Computed values

Pb3CdTe4 (space group Pm-3m)
functional: r2SCAN+rVV10
enthalpy of formation: -0.4 eV atom⁻¹

InGaSe3 (space group R3m)
functional: r2SCAN+rVV10
volume: 25 Å3/atom

LiNi3 (space group Imm2)
functional: r2SCAN meta-GGA
largest site-resolved magnetic moment: 0.65 Bohr magnetons
Js: 0.46 T
magnitude of the spin polarisation P at the Fermi energy: 55 %
E(lowest non-FM order) − E(FM): 40 meV per magnetic atom

OsB4 (osmium tetraboride) (space group P4_2/nmc)
functional: r2SCAN with the gap of HSE06, with independent particles
largest principal refractive index at 1550 nm: 3.48

Ca3LaBiTe3 (space group P4/mmm)
functional: r2SCAN meta-GGA
modulus of rigidity: 27 GPa
Young modulus: 66 GPa

Ga4N3 (space group C2/m)
functional: HSE06 hybrid DFT
volume: 12 Å3/atom

zinc-blende CdSe (space group F-43m), temperature: 300
functional: r2SCAN meta-GGA
lattice contribution to the thermal conductivity at room temperature, maximized over direction (Boltzmann equation, r2SCAN functional): 8.25 W/(m K)
average lattice thermal conductivity κL at room temperature without isotope scattering (Boltzmann transport equation, r2SCAN): 8.51 W/(m K)
4-phonon to total scattering rate ratio τ_4ph⁻¹/τ_tot⁻¹ for heat-carrying modes at room temperature (r2SCAN): 37 %
mean free path above which phonons carry half of the heat at room temperature (Boltzmann transport, r²SCAN): 191.9 nm
a-axis lattice thermal conductivity at room temperature (r2SCAN, phonon BTE): 8.25 W/(m K)
κL along b at room temperature (r2SCAN, phonon BTE): 8.25 W/(m K)
measured: CdSe (hexagonal, point group 6mm, P63mc): thermal conductivity = 6.2 W/(m K) (single crystal, in the basal plane, 293 K)

TaMo3 (space group Imma), spin-orbit: if heavy
functional: the Boltzmann equation for a metal (on r2SCAN's electron-phonon coupling, with PBEsol's spin-orbit correction)
phonon-limited electrical resistivity at room temperature (r2SCAN, including any spin-orbit correction): 5.62 μΩ·cm
minimum over directions of the phonon-limited resistivity ρ at room temperature (r2SCAN, with SOC correction if any): 4.53 μΩ·cm
ratio of worst-direction to best-direction resistivity in r2SCAN, after any SOC correction: 1.91
electron MFP at room temperature (r²SCAN, incl. SOC correction if any): 20.4 nm
Drude relaxation time at room temperature (r2SCAN, with any spin-orbit correction): 22.1 fs
r2SCAN resistivity of a square wire of width 8 nm at room temperature, including any spin-orbit correction: 14.5 μΩ·cm

MnScGaS4 (space group Pnma)
functional: r2SCAN meta-GGA
largest site-resolved magnetic moment: 4.33 Bohr magnetons
Js: 0.00 T
E(lowest non-FM order) − E(FM): -7 meV per magnetic atom

KAsP2O7 (space group P2_1/c)
functional: HSE06 hybrid DFT
calculated electronic band gap: 6.2 eV

cristobalite-like germanium diselenide (space group I-42d)
functional: HSE06, on the structure from r2SCAN+rVV10
ε∞ (HSE06): 6.54

Tl2BiInSe4 (01-18) (space group R-3m)
functional: r2SCAN meta-GGA
E_vac − E_VBM: 4.6 eV

InGaSeS (space group R3m)
functional: HSE06+D3
enthalpy of formation: -0.6 eV atom⁻¹

PtVF8 (space group Pmna), temperature: 300
functional: Boltzmann equation in r2SCAN+U+rVV10
avg. phonon Γ/ω (r2SCAN+U+vdW, 300 K): 3.6 %
proportion of κ_lat due to intermode phonon tunnelling at room temperature (Boltzmann transport, r²SCAN+U): 9.15 %

BaSrSi (space group F-43m)
functional: r2SCAN+rVV10
enthalpy of formation: -0.4 eV atom⁻¹

SrMg5 (space group P6/mmm)
functional: r2SCAN meta-GGA
intermediate principal plasma energy normalized to the largest: 0.90
solar absorptance of a flat surface: 24 %
visible light transmittance of a film 10 nm thick: 28 %
localized surface plasmon resonance quality factor −ε1/ε2 at 350 nm: 2.33
reflectance at 350 nm: 77 %
ΔR between polarizations at 350 nm: 3 points

Fe4Ge (space group R-3m)
functional: r2SCAN meta-GGA
volume: 12 Å3/atom

tetradymite-type Sb2Te2Se (space group R-3m)
functional: HSE06 hybrid DFT
calculated Eg^dir: 0.36 eV
measured: band gap = 0.34 eV (296 K, optical transmission)

CrB2 (chromium diboride) (space group R-3m), (10-17) slab
functional: r2SCAN meta-GGA
surface formation energy: 2.7 J m⁻²

HfP2S6 (space group R3)
functional: r2SCAN+rVV10
volume: 23 Å3/atom

SmPd4Au5 (space group P4/m)
functional: r2SCAN meta-GGA
volume: 17 Å3/atom

LuZn2 (space group P6_3/mmc)
functional: a learned potential, on a structure that the potential relaxed and DFT didn't
equilibrium volume V0 from ML force field relaxation only (no DFT relaxation): 18.20 Å3/atom
MLFF formation energy E_form of the MLFF-optimised structure without DFT re-optimisation: -0.333 eV atom⁻¹
ΔE_MLIP vs. competing phases (MLIP-relaxed, not DFT-relaxed): 40 meV atom⁻¹

CdZn5Se3S3 (space group Pmm2), wavelength: 405, thickness: 500, diameter: 20, bias: 1.2, gap: HSE06, bands: semilocal
functional: HSE06, with r2SCAN's spin-orbit correction
calculated photodiode Eg: 2.10 eV

CuTa2O6 (copper(II) tantalate) (space group P2_1/c)
functional: r2SCAN+U
density ρ: 8.41 g/cc
formation energy ΔEcp relative to the most competing phases: 21 meV atom⁻¹